DFT results

Q: What does r2SCAN+rVV10 give for orthorhombic Ta4Ni7Ir7Se2 (space group Immm, #71)?
A: The volume is 15 Å³/atom.

Task: estimate the DFT (PBEsol) result for CaCO3 (space group P21/c).
Answer: volume 10 Å³/atom
In experiments on CaCO3 (R-3c), the volume is 12.27 Å³/atom (diffraction).

Task: estimate the r2SCAN meta-GGA result for MnInAl2 (space group I4/mcm).
Answer: volume 18 Å³/atom

Task: estimate the r2SCAN+rVV10 result for triclinic ZrN2O5 (space group P-1, #2).
Answer: volume 13 Å³/atom

Q: What does r2SCAN+U give for triclinic Co7(CO3)(P2O7)3 (space group P-1, #2)?
A: The volume is 11 Å³/atom.

Task: estimate the r2SCAN+rVV10 result for monoclinic Ag2NbO3 (space group P21/c, #14).
Answer: volume 14 Å³/atom

Task: estimate the r2SCAN meta-GGA result for trigonal BaCu3 (space group P-3, #147) (spin-unpolarized).
Answer: volume 24 Å³/atom

Q: What does r2SCAN+rVV10 give for orpiment (As2S3) (space group P21/c) (no spin)?
A: The volume is 24 Å³/atom.
When As2S3 (P21/c) is measured, the volume is 23.14 Å³/atom (diffraction).

Q: What does r2SCAN+rVV10 give for Mn3AlAs3 (space group C2221)?
A: The volume is 21 Å³/atom.

Task: estimate the r2SCAN+rVV10 result for monoclinic BiIr2O7 (space group P21/c, #14).
Answer: volume 12 Å³/atom

Task: estimate the r2SCAN+U result for triclinic CuNiHfO4 (space group P-1, #2).
Answer: volume 11 Å³/atom

Task: estimate the r2SCAN+U+rVV10 result for triclinic CrSnSeO4 (space group P1, #1).
Answer: volume 13 Å³/atom

Task: estimate the r2SCAN meta-GGA result for tetragonal Pt2CoGa (space group I4/mmm, #139).
Answer: volume 14 Å³/atom

Q: What does r2SCAN meta-GGA give for KMnMoO4F (space group C2/c)?
A: The volume is 16 Å³/atom.

Q: What does r2SCAN+U give for monoclinic Bi2CoMnO6 (space group C2/c, #15)?
A: The volume is 12 Å³/atom.

Task: estimate the r2SCAN+rVV10 result for cubic Er(OH)Se (space group P213, #198).
Answer: volume 15 Å³/atom

Task: estimate the r2SCAN meta-GGA result for rhombohedral Hf4N3 (space group R3m, #160).
Answer: volume 13 Å³/atom

Q: What does r2SCAN meta-GGA give for orthorhombic CaBi2SiO6 (space group Cmc21, #36)?
A: The volume is 14 Å³/atom.

Q: What does r2SCAN meta-GGA give for orthorhombic FeN (iron mononitride) (space group Cmcm, #63)?
A: The volume is 12 Å³/atom.
Measurements on FeN (F-43m) find a volume of 9.99 Å³/atom (diffraction).

Q: What does r2SCAN meta-GGA give for orthorhombic Hf2GeN4 (space group Cmmm, #65)?
A: The volume is 12 Å³/atom.

Q: What does r2SCAN meta-GGA give for MoCrC (space group Pna21)?
A: The volume is 12 Å³/atom.

Q: What does r2SCAN meta-GGA give for trigonal ZrMo2O6 (space group P-31m, #162)?
A: The volume is 12 Å³/atom.

Task: estimate the r2SCAN meta-GGA result for monoclinic YCoHfN3 (space group Cm, #8).
Answer: volume 11 Å³/atom

Q: What does r2SCAN+rVV10 give for orthorhombic KCuS (space group Pnma, #62)?
A: The volume is 29 Å³/atom.